First-principles data

Crystal	Symmetry	Case	Method	Remark	Result	expt.
cesium bismuth sulfide (CsBiS<sub>2</sub>)	R3m, rhombohedral	-	PET-OMat-S+D3(BJ) (machine-learned potential)	-	volume 30.0 Å³ per atom	-
indium niobate	I4<sub>1</sub>/a, tetragonal	constrained to the BiNbO<sub>4</sub> lattice	LDA	-	calculated band gap 1.84 eV	-
Ga5As3Sb2	I-4m2	on the lattice of In5As3Sb2	revPBE0	-	calculated band gap 0.48 eV	GaAs0.6Sb0.4 (alloy, F-43m): band gap 0.95 eV (298 K, E0 transition; flash-evaporated films and bulk samples, optical measurement)
Cl₆LiRb₂Sb	Fm3̄m, No. 225	-	evGW0@r²SCAN	-	calculated band gap 5.03 eV	-
BaCoSiO<sub>6</sub>	P312, trigonal	-	LAK	not the ground state	magnetic moment 0.33 μB per atom	-
yttrium scandium gallium nitride (Y<sub>2</sub>Sc<sub>2</sub>GaN<sub>5</sub>)	Immm, orthorhombic	constrained to the Y<sub>2</sub>Sc<sub>2</sub>InN<sub>5</sub> lattice	RS-DDH	-	calculated smallest direct gap 1.623 eV	-
manganese sulfide	I-4m2, tetragonal	-	r²SCAN0	-	largest spin moment on one atom 4.502 μB	MnS (α, Fm-3m): ordered moment 5 μB (for Mn, 4.2 K)
nickel aluminum germanide (NiAlGe)	F-43m, cubic	-	r²SCAN+SOC	-	volume 14.6 Å³ per atom	-
ordered Cd<sub>0.2</sub>Hg<sub>0.6</sub>Zn<sub>0.2</sub>S	R3m, rhombohedral	-	AM05	-	volume 24.3 Å³ per atom	-
lithium magnesium chloride (Li<sub>2</sub>MgCl<sub>4</sub>)	Cmmm, orthorhombic	-	r2SCAN	-	electron effective mass 0.41 electron masses	-
barium indium oxide (BaIn<sub>2</sub>O<sub>4</sub>)	Fd-3m, cubic	pressurized to 1.5 GPa	r2SCAN	-	volume 15.9 Å³ per atom	BaIn2O4 (P21/c) at ambient pressure: volume 14.68 Å³/atom (diffraction)
WMoSiGe3	Cm	-	PBEsol	-	bulk modulus 195 GPa	-